SrCrF4 (I4/mcm, No. 140), FM spin arrangement by LAK → calculated band gap 2.55 eV
WRh2 (I4/mmm, No. 139) by PBEsol → atomic volume 14.2 Å³ per atom
SiC2N4 (Pn-3m, No. 224), (001) biaxial strain, ε = +2% by DSH (remark: doubtful: the step to a band edge, which was taken from another method's bands, may not hold here) → calculated band gap 7.47 eV
Ti2NbNi3Cu3Al3 (Imm2), at 10 GPa by r2SCAN → atomic volume 12.4 Å³ per atom
kesterite Cu2ZnGeTe4, P = 1.5 GPa by PBEsol → atomic volume 25.9 Å³ per atom
A15 V3Pb (Pm-3n, No. 223) by HSE06 → atomic volume 15.3 Å³ per atom; vs experiment: volume = 15.04 Å³/atom (diffraction)
Sc2Co3Si (P6_3/mmc, No. 194) by WC (remark: doubtful: it includes the strain energy of another functional's geometry) → formation energy per atom -0.67 eV/atom
La4RhAg3 (Pmm2, No. 25) by r2SCAN → atomic volume 27.6 Å³ per atom
K2FeRuO6 (R3m, No. 160), uniaxial [0001] strain of -1.5% by r2SCAN → magnetic moment 0.18 μ_B/atom
Ga2B2N3As (P3m1, No. 156) by rev-vdW-DF2 → DOS near E_F (about ±0.2 eV) 0.212 states/eV per atom
ordered Mg0.5Hg0.5S (C2/c, No. 15) by r2SCAN → lowest optical phonon frequency at Γ (imaginary shown as negative) 19.11 cm⁻¹
BeFe2Si (Fm-3m), on the lattice of CoFe2Si by r2SCAN → calculated band gap 0.00 eV